- ordered Sr<sub>1.25</sub>Ca<sub>0.75</sub>Ni (No. 1): PET-OMat-S (machine-learned potential) bulk modulus K 17 GPa
- ordered Hf<sub>0.75</sub>Zr<sub>0.25</sub>O<sub>2</sub> (No. 111): DFT (PBEsol) V/N 11 Å3/atom
- Mg2Cd3S5 (Imm2), (010) surface, 10.2 Å film: HISS+SOC theoretical E<sub>g</sub>^dir 3.389 eV
- Ru3CuAl6 (Amm2), neutral Al vacancy (site 2 of 6), 30-atom cell: r2SCAN meta-GGA average nearest-neighbor outward relaxation at the defect site -0.039 Å, largest displacement of a host atom 0.212 Å
- 2H-YCuO<sub>2</sub> (No. 194), Si-on-Cu substitution, 1 in every 8 substituted: r2SCAN meta-GGA total spin moment per cell 1 Bohr magnetons, maximum local spin moment 0.084 Bohr magnetons
- Sc<sub>2</sub>Si<sub>2</sub>O<sub>7</sub> (scandium disilicate) (No. 14): r2SCAN meta-GGA V/N 11 Å3/atom; vs lab value: Sc2Si2O7 (C2/m): volume 11.47 Å³/atom (diffraction)
- orthorhombic ruthenium diboride, Sb-on-Ru substitution, 1 in every 8 substituted: AM05 average DOS within approximately ±0.4 eV of the Fermi level 0.326 states/eV per atom
- MgY<sub>2</sub>Rh<sub>4</sub>P<sub>3</sub> (No. 21): HSE06 hybrid DFT average DOS within approximately ±0.4 eV of the Fermi level 0.292 states/eV per atom
- Ca<sub>2</sub>Pd<sub>3</sub>AuAs<sub>4</sub> (No. 115), neutral missing As atom (site 2 of 3), pure-element reservoirs, 40-atom supercell: PET-MAD-S 1.6 (machine-learned potential) defect formation enthalpy ΔH<sub>f</sub> 0.5 eV
- Sc4Ir3Ag (R-3m), neutral Ir-on-Ag antisite, 32-atom cell, from the pure elements: r2SCAN meta-GGA defect formation enthalpy ΔH<sub>f</sub> -1.4 eV
- PtFeO<sub>2</sub> (No. 166), (11-20) face, 5.6 Å thick film: r2SCAN meta-GGA net magnetization 1.2 Bohr magnetons per atom
- KAgC2 (P4/mmm), Cu substituting for Ag, 1 in 8: r2SCAN+rVV10 theoretical largest gap near E<sub>F</sub> 2.264 eV, theoretical gap between the highest occupied and lowest unoccupied levels 2.264 eV
- ZrW<sub>2</sub>O<sub>8</sub> (zirconium tungstate) (No. 15): DFT-LDA (remark: doubtful: it includes the strain energy of another functional's geometry) formation energy from the elements -2.8 eV/atom
- LaCoSi3 (I4mm), Sr substituting for La, 1 in 5: PET-MAD-S 1.6 (machine-learned potential) substitution energy 1.3 eV
- A15 Mo<sub>3</sub>Ge: HSE06 hybrid DFT average DOS within approximately ±0.4 eV of the Fermi level 0.402 states/eV per atom
- RhIn4 (P4/mmm), (001) surface, 6.0 Å film: r2SCAN+rVV10 work function Φ 4.2 eV